DFT results

Sn2HfS4Se2 (space group P-3m1) | HSE06+D3(BJ) | cell volume per atom 22.5 Å³ per atom
AlLiGe (space group F-43m) | DFT-PBEsol | cell volume per atom 17.6 Å³ per atom [lab value: volume 17.81 Å³/atom (293 K, diffraction)]
In2Sr (space group P4/nmm) | DFT (LDA) | electronic density of states near the Fermi level (within about 0.2 eV) 0.320 states/eV per atom
ZrO2 (space group Pnma) | r²SCAN+D3(BJ)-ATM | cell volume per atom 11.7 Å³ per atom [lab value: ZrO2 (P21/c): volume 11.73 Å³/atom (298 K, diffraction)]
Pb3Ge2S3Se2 (space group R3m), in the Pb3Sn2S3Se2 lattice | r²SCANh+SOC (remark: doubtful: the cells may differ in a second way, such as a distortion that only some of them made, so their differences needn't come from the stated change) | theoretical smallest direct gap 1.096 eV
TaHfTiSe6 (space group P3m1) | DFT-HSE06 | electronic density of states near the Fermi level (within about 0.2 eV) 0.276 states/eV per atom
Cu2AgPS4 (space group Pmn2_1), +1.6% isotropic strain within the (001) plane | PET-OMat-S (machine-learned potential) | strain-induced change in total energy 3.639 meV per atom | average in-plane stress (σxx + σyy)/2 (tensile > 0) 1.908 GPa
CdCa3BaTe5 (space group Cm) | rev-vdW-DF2 (remark: doubtful: it includes the strain energy of another functional's geometry) | formation enthalpy -1.38 eV per atom
CaO2 (space group Immm), at 10 GPa | HSEsol | theoretical band gap 4.03 eV
LaGeN2F (space group Cmcm), -0.8% strain applied along the [100] axis | GW (G₀W₀@r²SCAN) | theoretical smallest direct gap 2.870 eV
HgZnSi2O6 (space group R3) | DFT-PBEsol | bulk modulus B 236 GPa
AuSrGe3 (space group I4mm) | DFT-PBEsol | bulk modulus B 75 GPa